DFT results

| Crystal | Symmetry | Theory | Result | expt. |
|---|---|---|---|---|
| Ba2AgP2 | C2/m | r²SCAN+rVV10 | principal component of the electric field gradient at the silver site 21.2 ×10²¹ V/m²; EFG asymmetry (Ag) 0.22 | - |
| Ag2CdGaF8 | P2/m | DFT-r2SCAN | opposite-spin valence band edge below the VBM 0.37 eV; E_CBM(opposite spin) − E_CBM 2.09 eV | - |
| BaNb(BO3)2 | R-3 | DFT-r2SCAN | average Ba Bader charge 1.69 e; average Nb Bader charge 2.60 e; average B Bader charge 2.41 e; average O Bader charge -1.52 e | - |
| trirutile-type lithium hexafluoromolybdate(IV) | - | r²SCAN+U | atomic volume 11.1 Å^3/atom | volume 11.21 Å³/atom (diffraction) |